DFT results

[r2SCAN+rVV10] LaPuNI2Br [C2/m, #12]: largest spin moment within a sphere = 4.18 μB
[r2SCAN+U+rVV10] VCl3 [P-1, #2]: largest spin moment within a sphere = 1.75 μB
[r²SCAN] LiYb2IrO6 [P2_1/c, #14]: largest spin moment within a sphere = 0.89 μB, best other order less best altermagnet = -12 meV per magnetic atom
[r2SCAN+U] AgCu3O4 [P4_2/m, #84]: largest spin moment within a sphere = 0.65 μB, best other order less best altermagnet = -21 meV per magnetic atom
[r2SCAN+U] Ba6Mo3O14 [P3, #143]: largest spin moment within a sphere = 1.10 μB
[r²SCAN] FePd4PtP [P4/mmm, #123]: largest spin moment within a sphere = 3.62 μB
[r²SCAN] Ti3Cu4 [I4/mmm]: largest spin moment within a sphere = 0.38 μB; vs lab value: ordered moment = 0.17 μB (single crystal, for Ti, 5 K, single-crystal neutron diffraction)
[r²SCAN] HfTi4Al [Cmmm, #65]: largest spin moment within a sphere = 0.39 μB
[r²SCAN] Zr3CoGe3 [C2/m, #12]: largest spin moment within a sphere = 0.66 μB
[r2SCAN+U] TlCuPdF5 [Imma, #74]: largest spin moment within a sphere = 0.81 μB, mean spin splitting in the top 1 eV of filled states = 0.006 eV, mean spin splitting in the bottom 1 eV of empty states = 0.024 eV, best other order less best altermagnet = 0.0 meV per magnetic atom
[r2SCAN+U] TlFeF3 [Cmmm, #65]: largest spin moment within a sphere = 3.49 μB
[r2SCAN+U] BaCoO2Br [Cmcm]: largest spin moment within a sphere = 1.74 μB